tetragonal scheelite BiVO4 (space group I41/a) by vdW-DF-cx => lattice constant a 5.118 Å, lattice constant c 11.609 Å; vs experiment: a = 5.147, c = 11.722 Å (tetragonal scheelite type)
olivine Cd$_2$GeO$_4$ by vdW-DF-cx => lattice constant a 11.166 Å, lattice constant b 6.587 Å, lattice constant c 5.229 Å; vs experiment: a = 11.12, b = 6.57, c = 5.19 Å (diffraction, on the paper's own axes)
Ti$_2$Ga (space group P6$_3$/mmc, #194) by PBE0 => lattice constant a 4.519 Å, lattice constant c 5.489 Å; vs experiment: a = 4.51, c = 5.5 Å (B8_2)
WAl$_4$ (space group Cm, #8) by OFR2 => lattice constant a 5.235 Å, lattice constant b 17.653 Å, lattice constant c 5.196 Å, cell angle β 99.90 degrees
1T-VSe$_2$ by DFT-LDA => lattice constant a 3.253 Å, lattice constant c 5.937 Å; vs experiment: a = 3.355, c = 6.108 Å (1T trigonal, powder x-ray diffraction)
Cs$_3$Bi$_2$Br$_9$ (space group P-3m1, #164) by revPBE+D3 => lattice constant a 8.033 Å, lattice constant c 9.944 Å; vs experiment: a = 7.956, c = 9.841 Å (powder XRD)
SbF$_3$ (space group Ama2, #40) by DFT (PBE) => lattice constant a 7.114 Å, lattice constant b 7.874 Å, lattice constant c 5.252 Å; vs experiment: a = 7.26, b = 7.46, c = 4.95 Å (diffraction, on the paper's own axes)
MoPt (space group Pmma, #51) by DFT (PBE) => lattice constant a 4.502 Å, lattice constant b 2.750 Å, lattice constant c 4.970 Å; vs experiment: a = 4.475, b = 2.729, c = 4.914 Å (on the paper's own axes)
CaAlSiN$_3$ (space group Cc, #9) by DFT (PBE) => lattice constant a 9.915 Å, lattice constant b 5.690 Å, lattice constant c 5.071 Å, cell angle β 90.10 degrees
EuZnGeS$_4$ (space group Fddd, #70) by DFT-LDA => lattice constant a 11.899 Å, lattice constant b 19.752 Å, lattice constant c 19.740 Å; vs experiment: a = 12.234, b = 20.398, c = 20.682 Å (296 K, diffraction, on the paper's own axes)
orthorhombic SrHfO$_3$ (space group Pnma, #62) by DFT (r2SCAN) => lattice constant a 5.795 Å, lattice constant b 8.162 Å, lattice constant c 5.767 Å; vs experiment: a = 4.069 Å (perovskite, on the paper's own axes)
rock-salt NaCl (space group Fm-3m) by optB88-vdW => lattice constant a 5.609 Å; vs experiment: a = 5.6 Å (rocksalt (B1), possibly corrected for zero-point motion)